With r2SCAN+U, we obtain for VSi2O6 [Pbca] an effective density of states in the valence band at 300 K of 1.4e+21 per cm³, a valence-band separation E_v1 − E_v2 within the VBM spin channel of 0.00 eV and an energy offset to the valence-band maximum of the other spin channel of 1.33 eV.

Calculations on Y2CrAgC [P4/mmm] with r2SCAN yield a mean atoms-in-molecules (AIM) basin volume for Y of 16.1 Å³, a mean atoms-in-molecules (AIM) basin volume for Cr of 17.7 Å³, a mean atoms-in-molecules (AIM) basin volume for Ag of 32.1 Å³ and a mean atoms-in-molecules (AIM) basin volume for C of 16.2 Å³.

With r2SCAN, we obtain for Sr3Cu4Zn7 [C2/m] a 450 nm reflectance of 59 %, a 550 nm reflectance of 62 %, a 633 nm reflectance of 67 % and a 650 nm reflectance of 68 %.

Calculations on Sr3OsO6 [P-1] with r2SCAN yield a net magnetic moment μ of 0.00 μB/atom. In experiments on Sr3OsO6 (cubic B-site-ordered double perovskite, Fm-3m), the saturation moment per atom is 0.077 μB (film, 1.9 K, SQUID-VSM magnetometry).